Calculated properties

When orthorhombic Ta₂O₅ [#55] is calculated with SevenNet-0 (machine-learned potential), the ΔEf is -2.82 eV atom⁻¹. As measured, Ta2O5 (phase not stated) has a formation enthalpy of -2090 kJ/mol (298 K).
When W2S3Se [Pm] is calculated with PBE+D3(BJ), the ΔEf is -0.85 eV atom⁻¹.
When a free-standing 2D crystal of MoSTe is calculated with DFT-r2SCAN (remark: doubtful: it includes the strain energy of another functional's geometry), the ΔEf is -0.60 eV atom⁻¹.
We ran DFT (LDA) on a free-standing 2D crystal of monoclinic HfSnS₂Se₂ [#8] (thickness 1 layer) and found that its ΔEf is -0.91 eV atom⁻¹.
We ran DFT-PBE on orthorhombic NbPt₂Al₃ [#26] and found that its ΔEf is -0.65 eV atom⁻¹.
When monoclinic Mo₂V₂Se₃Te₅ [#6] is calculated with PBE+D3(BJ), the ΔEf is -0.38 eV atom⁻¹.
We ran MACE-MPA-0 (machine-learned potential) on vacancy-ordered double perovskite Cs2SnBr6 [Fm-3m] and found that its ΔEf is -1.43 eV atom⁻¹.
When monoclinic Na₄SnO₃ [#9] is calculated with DFT-r2SCAN (remark: doubtful: it includes the strain energy of another functional's geometry), the ΔEf is -1.58 eV atom⁻¹.
We ran r²SCAN+D3(BJ) on a free-standing 2D crystal of monoclinic ordered Hf₀.₈Zr₀.₂Se₂ [#12] (thickness 1 layer) and found that its ΔEf is -1.48 eV atom⁻¹.
We ran DFT-PBEsol on C15 SrPd₂ and found that its ΔEf is -0.61 eV atom⁻¹.
We ran DFT (LDA) on CdMgAl3GaO8 [R3m] and found that its ΔEf is -2.90 eV atom⁻¹.
When ZnAl₂O₄ spinel is calculated with DFT-PBE (remark: doubtful: it includes the strain energy of another functional's geometry), the ΔEf is -2.62 eV atom⁻¹. Experiment gives it a formation enthalpy of -493.6 kcal/mol, or -3.058 eV/atom (gahnite, 298 K).
When tetragonal ZnCuSn₆O₈ [#107] is calculated with MACE-MPA-0 (machine-learned potential) (remark: doubtful: it includes the strain energy of another functional's geometry), the ΔEf is -1.26 eV atom⁻¹.
We ran SevenNet-0 (machine-learned potential) on CsRbBi2F8 [P2/m] and found that its ΔEf is -2.55 eV atom⁻¹.
We ran optB88-vdW on IrTe2 [C2/m] and found that its ΔEf is -0.09 eV atom⁻¹.
We ran PET-OMat-S+D3(BJ) (machine-learned potential) on monoclinic ordered Ge₀.₅Si₀.₅P [#8] and found that its ΔEf is -0.07 eV atom⁻¹.
We ran DFT-PBE on hexagonal Na₃Sb [#194] and found that its ΔEf is -0.44 eV atom⁻¹. In experiments on Na3Sb (P63/mmc), the formation enthalpy is -197.5 kJ/mol (298 K).
When orthorhombic GeSi₂O₆ [#21] is calculated with DFT-PBEsol, the ΔEf is -2.35 eV atom⁻¹.
When cubic ordered Sc₀.₇₅Al₀.₂₅N [#221] is calculated with PET-OMAD-S (machine-learned potential), the ΔEf is -1.80 eV atom⁻¹.
We ran DFT-PBEsol on trigonal Ga₃P₂As [#156] and found that its ΔEf is -0.37 eV atom⁻¹.
When rhombohedral ordered CdS₀.₈Se₀.₂ [#160] is calculated with DFT-PBEsol, the ΔEf is -0.60 eV atom⁻¹.
When tetragonal GaAl₂P₃ [#119] is calculated with PBE+D3 (remark: doubtful: it includes the strain energy of another functional's geometry), the ΔEf is -0.57 eV atom⁻¹.
When orthorhombic Ta₂WMoAl₁₂ [#47] is calculated with AM05 (remark: doubtful: it includes the strain energy of another functional's geometry), the ΔEf is -0.25 eV atom⁻¹.
When SnSi4Ge5 [Imm2] is calculated with revPBE (remark: doubtful: it includes the strain energy of another functional's geometry), the ΔEf is 0.07 eV atom⁻¹.
We ran DFT-r2SCAN on tetragonal NbAs [#109] (remark: doubtful: it includes the strain energy of another functional's geometry) and found that its ΔEf is -0.80 eV atom⁻¹.
We ran PET-OMat-S+D3(BJ) (machine-learned potential) on a free-standing 2D crystal of rhombohedral SnSb₂Se₂Te₂ [#160] (thickness 1 layer) and found that its ΔEf is -0.19 eV atom⁻¹.
When a sheet of Mo2Se3Te [Cm] (1 layer) is calculated with DFT (LDA), the ΔEf is -0.50 eV atom⁻¹.
We ran DFT-PBEsol on trigonal Sn₂GeSeTe₂ [#156] and found that its ΔEf is -0.26 eV atom⁻¹.
When Pb2HfTiO6 [Pmm2] is calculated with MACE-MPA-0+D3(BJ) (machine-learned potential), the ΔEf is -2.65 eV atom⁻¹.
When rhombohedral Sn₄S₆TeSe [#160] is calculated with DFT-PBEsol, the ΔEf is -0.37 eV atom⁻¹.
When In3Ga3S2Se4 [Cm] is calculated with PET-OMat-S (machine-learned potential) (remark: doubtful: it includes the strain energy of another functional's geometry), the ΔEf is -0.53 eV atom⁻¹.
We ran DFT-PBEsol on monoclinic TaP₂ [#12] and found that its ΔEf is -0.77 eV atom⁻¹.